HSE gives KB3O5 (space group C2) a net moment of 0.00 μB/atom. r²SCAN+U gives Gd₂Mg₂W₃O₁₄ (space group C2) a volume of 12.3 Å³/atom. r²SCAN predicts that Rh3PtBi2Sb2 (space group Pm) (no spin) has an energy of formation of -0.36 eV/atom. r²SCAN+U predicts that LiMn₂CrO₄ (space group Imma) has a computed least direct gap of 1.06 eV. Experiment gives NaNbO2 (P63/mmc) a volume of 11.01 Å³/atom (diffraction). r²SCAN predicts that NaNbO₂ (space group P6̄m2) has a volume of 11.1 Å³/atom. r²SCAN+U gives KLaBiFeO₆ (space group C2/c) a volume of 13.3 Å³/atom. r²SCAN+rVV10 predicts that Rb₂NaAu₃Bi₂ (space group P2/m) has a volume of 30.2 Å³/atom. PBEsol+DMFT at 600 K with a fixed double counting predicts that Mn₃Al₂Si₄ (space group C2) (double counting: fixed, kelvin: 600) has a magnetic ions' share of the states at the poorer edge of the gap by DMFT, taken as 0 if there is no gap or a wide band sets it of 0.0 % and a mean lasting moment of the Mn atoms by DMFT of 0.4 μB.